Calculated properties

Formula, Space group, Case, observed, Functional, Remark, Result
Mg2Cu3S4Te, "R3m, no. 160", -, -, r2SCAN, -, computed bandgap energy 0.00 eV
Pt5InGa, "P4/mmm, no. 123", -, -, PET-MAD-S 1.6 (machine-learned potential), -, bulk elastic modulus 177 GPa
WSnS2Te2, C2, -, -, HSE06, -, lattice parameter a 9.081 Å; length of lattice vector b 10.31 Å; lattice parameter c 6.781 Å; mass density 4.174 g/cm³; mean NN distance 2.392 Å; β (conventional cell) 128.8 degrees
HfThCl8, "I-4m2, no. 119", (110) plane strained biaxially by +1.5%, -, r2SCAN, without LO-TO splitting, highest Γ-point phonon frequency 345 1/cm
sulfuryl chloride, "Fdd2, no. 43", 2 GPa, -, r²SCAN+D3(BJ), doubtful, lattice parameter c 5.594 Å
Al2Se2Te, "I4_1md, no. 109", -, -, PBEsol, -, "lowest optical-branch frequency at the BZ center (negative for an imaginary mode) 43.93 1/cm; relative permittivity εr (electronic contribution, averaged over directions) 6.274; mean long-wavelength refractive index 2.505; extraordinary minus ordinary refractive index -0.080"
Sr2Al3Ge, "P-6m2, no. 187", -, -, SevenNet-0 (machine-learned potential), -, formation energy -0.36 eV atom⁻¹
Ga2Al2As3Sb, "Cmm2, no. 35", under uniaxial strain of +3% in the [010] direction, -, HSE06, -, volume per atom 24.8 Å³ per atom
Nb2Pt, "I4/mcm, no. 140", -, -, AM05, -, N(E) within ~0.2 eV of EF 0.947 states/eV per atom
ordered Y2In0.5Al0.5, "P-6m2, no. 187", -, -, r²SCAN+SOC, -, N(E) within ~0.2 eV of EF 1.232 states/eV per atom
NiAs-type titanium monoselenide, -, (11-20) plane strained biaxially by +2%, unstrained TiSe (P63/mmc): volume = 17.06 Å³/atom (diffraction), r²SCAN+rVV10, -, volume per atom 17.4 Å³ per atom
KZnSH, "R-3m, no. 166", -, -, r2SCAN, -, "lowest optical-branch frequency at the BZ center (negative for an imaginary mode) 61.44 1/cm; relative permittivity εr (electronic contribution, averaged over directions) 3.917; mean long-wavelength refractive index 1.979; extraordinary minus ordinary refractive index -0.183"
Na2LiAu3C6, "R32, no. 155", -, -, r2SCAN, -, formation energy 0.16 eV atom⁻¹
ordered In1.5Ga0.5S3, "R3, no. 146", -, -, PBEsol, -, volume per atom 20.9 Å³ per atom
Sc2InAl3N6, "P-3m1, no. 164", -, -, GAM, without LO-TO splitting, highest Γ-point phonon frequency 688 1/cm
MgCd3SeTe3, "P3m1, no. 156", under uniaxial strain of +0.75% in the [11-20] direction, -, HSE06, -, "computed lowest direct bandgap 1.389 eV; strain energy 0.232 meV per atom; σ (uniaxial, tension positive) 0.297 GPa"
ordered PtS0.5Se1.5, "Cm, no. 8", 6 GPa, -, MS-PBEl, -, N(E) within ~0.2 eV of EF 0.176 states/eV per atom
Au4Sn, "I-42m, no. 121", -, -, r2SCAN, -, lattice parameter a 6.409 Å; lattice parameter c 5.291 Å; mass density 13.85 g/cm³; mean NN distance 2.735 Å; mean interatomic distance between tin and its 8 nearest neighbouring atoms 2.751 Å
CuPt-type PtAg, -, -, -, PBEsol, -, computed bandgap energy 0.00 eV
HfSn2Se6, "R-3, no. 148", -, -, HSE06+D3(BJ), -, computed bandgap energy 0.68 eV
Ca3Zn, "Pm-3m, no. 221", -, "Ca3Zn (Re3B type, Cmcm): density = 2.2 g/cm³ (X-ray density, X-ray diffraction)", PBEsol, -, mass density 2.483 g/cm³; mean NN distance 3.528 Å; lattice parameter a 4.989 Å; ⟨d⟩ from the Zn site to its 12 NNs 3.528 Å
Sc3PtZn3Si2, P-62m, -, -, BEEF-vdW, -, formation energy -0.71 eV atom⁻¹
ordered GeS0.8Se0.2, "R-3m, no. 166", -, -, PET-OMAD-S (machine-learned potential), -, lowest optical-branch frequency at the BZ center (negative for an imaginary mode) -86.70 1/cm
HfV5, "P-3m1, no. 164", -, -, PBEsol, doubtful, room-temperature resistivity 124.4 μΩ·cm